As measured, Li2AuBi (F-43m) has a volume of 18.38 Å³/atom (diffraction). According to r²SCAN+rVV10, Li2AuBi [No. 216] has a volume of 18.9 Å³/atom.
At the r2SCAN level, Fe3Al2Si3 [No. 2] shows a highest vibration at Γ, without the longitudinal shift of 601 cm⁻¹.
According to r²SCAN+rVV10, NaRh(SO4)2 [No. 12] has a calculated band gap of 1.88 eV.
At the r2SCAN level, a (100)-oriented surface of MnFe [No. 51] shows a surface energy of 1.82 J/m2.
According to r2SCAN, a (102)-oriented surface of chalcopyrite magnesium silicon arsenide has a surface energy of 0.75 J/m2.
According to GW (G0W0 from HSE06), Mg2ZnS3 [No. 36] has a calculated band gap of 5.19 eV.
At the AFQMC on cohesion (against r²SCAN) level, Ca2SF2 [No. 164] shows a correction by AFQMC to the cohesive energy of -0.13 eV per atom.
According to r2SCAN, a (112)-oriented surface of MnCoAs [No. 62] has a work function of 4.36 eV.
At the HSE06 level, α-manganese(II,III) oxide shows a calculated band gap of 2.79 eV.
According to r²SCAN+DMFT at 600 K with a fixed double counting, Ti6Ga2N [No. 123] has a magnetic ions' share of the states at the poorer edge of the gap by DMFT, taken as 0 if there is no gap or a wide band sets it of 0.00 %.
At the r²SCAN+U level, SrV3O8 [No. 12] shows a density of 3.62 g/cm³ and an energy above competing phases of 10 meV/atom.
At the r2SCAN level, Na2H(BH4) [No. 8] shows a mass that the first step gives off as H2 of 3.53 %.
According to r2SCAN, the (110) surface of half-Heusler TiRhSb [F-43m] has an ionization energy of 4.34 eV.
According to derived from the RPA on the spins' coupling (on r²SCAN+U's orbitals), MgMnTe2 [No. 115] has a lead of the best antiparallel order over parallel spins by the RPA of 27 meV per magnetic atom.
According to r²SCAN+rVV10, Ca2Mg2As2O [No. 139] has a formation energy of -1.77 eV/atom.
According to r2SCAN, CoSn4 [No. 68] has a volume of 22.4 Å³/atom.